Computed values

Formula; Symmetry; System; experimental value; Theory; Result
Ni2GeP (230) surface; Pbcm; no spin; -; DFT-r2SCAN; work function 4.97 eV
aluminum metaphosphate (AlP3O9); Cc; -; AlP3O9 (tetragonal): density 2.78 g/cm³; r2SCAN+rVV10; "density 2.94 g/cm³; energy above competing phases 10 meV/atom; cohesive energy 5.64 eV/atom"
Y3Co3Ru; Cmcm; -; -; DFT-r2SCAN; "density 6.78 g/cm³; energy above competing phases 63 meV/atom; cohesive energy 4.85 eV/atom; states at Fermi level 0.62 per eV per atom"
Bi2CuO4; P4/ncc; -; -; DFT-HSE06; net magnetic moment 0.00 μB/atom
CuGaSeS; Cc; -; -; DFT-r2SCAN; "density 5.04 g/cm³; energy above competing phases 5 meV/atom; cohesive energy 3.69 eV/atom"
MnCoSi2; P2_1; -; -; DFT-PBEsol; formation energy -0.60 eV/atom
ZrTi2; P6/mmm; (30-31) surface; -; DFT-r2SCAN; work function 3.20 eV
KSrPS4; Pnma; -; band gap 3.84 eV (orthorhombic, TlEuPS4 type, powder, 300 K, UV-vis diffuse reflectance); DFT-HSE06; calculated band gap 3.73 eV
cubic spinel zinc indate; -; -; -; an optimally tuned hybrid (PBE-based); "tuned share of exact exchange at short range 23.2 %; spread of the Wannier function that it's tuned on 1.41 Å²"
Co2Sn3S3; R-3; (01-12) surface, no spin; -; DFT-r2SCAN; surface energy 1.02 J/m2
orthorhombic beryllium silicon nitride; Pna2_1; -; -; DFT-HSE06; calculated band gap 6.49 eV
Cu2SnSe2S (13-1) surface; Cc; -; -; DFT-r2SCAN; surface energy 0.33 J/m2
TiV3 (001) surface; P4/nmm; -; -; DFT-r2SCAN; surface energy 1.64 J/m2
Zr4MoC5; R-3m; -; -; DFT-r2SCAN; "density 6.96 g/cm³; energy above competing phases 53 meV/atom; cohesive energy 7.43 eV/atom; states at Fermi level 0.24 per eV per atom"
X2-yttrium orthosilicate; C2/c; -; volume 13.32 Å³/atom (diffraction); DFT-r2SCAN; volume 13.4 Å³/atom
hexagonal cadmium sulfide (10-10) surface; -; -; -; DFT-r2SCAN; surface energy 0.42 J/m2